Computed values

When rippite (KNbSi$_{2}$O$_{7}$) is calculated with r2SCAN meta-GGA, the Pugh's ratio B/G is 1.83, the longitudinal speed of sound is 7.66 km s⁻¹, the speed of sound (transverse waves) is 4.30 km s⁻¹, the average speed of sound is 4.79 km s⁻¹, the Θ$_{D}$ is 589 K and the minimum phonon thermal conductivity is 1.5 W/m·K.

We ran HSE06 hybrid DFT on GeTe [P3m1] and found that its computed energy gap including spin-orbit interaction is 0.00 eV. As measured, GeTe (distorted rock salt, R3m) has a band gap of 0.6 eV.